When a (110) film of Mg3RhCu2 (about 9 Å thick, with In for the outermost Mg) is calculated with HSE06 hybrid DFT, the calculated band gap is 0.00 eV.
When the (001) surface of LaVO4 in I41/a (14.8 Å film) is calculated with GGA-PBEsol, the calculated band gap is 2.95 eV. Experiment gives LaVO4 (P21/c) an optical gap of 3.4 eV (roughly, from a Tauc plot that assumes an indirect gap, at room temperature, by diffuse reflectance, on a polycrystal).
We ran HSE12 on ordered Ge0.75Si0.25C(010) surface in Cm (d_slab = 9.8 Å) and found that its calculated band gap is 0.00 eV.
When PbSn4S5(100) surface in I4 (d_slab = 18.3 Å) is calculated with HSE06 hybrid DFT (remark: doubtful: the cells may differ in a second way, such as a distortion that only some of them made, so their differences needn't come from the stated change), the calculated band gap is 1.48 eV.
When In5N2P3(010) surface in Cm (d_slab = 7.8 Å) is calculated with HSE06 hybrid DFT, the calculated band gap is 1.61 eV.
We ran HSE06 hybrid DFT on ordered Cs1.5Rb0.5KSb(11-20) surface in P3m1 (d_slab = 12.3 Å) and found that its calculated band gap is 0.57 eV.
We ran DFT-LDA on YAlN2(010) surface in Pna2_1 (d_slab = 14.0 Å) and found that its calculated band gap is 2.14 eV.
We ran GGA-PBEsol on ordered Ga0.6Al0.4P(100) surface in C2 (d_slab = 17.2 Å) and found that its calculated band gap is 1.10 eV.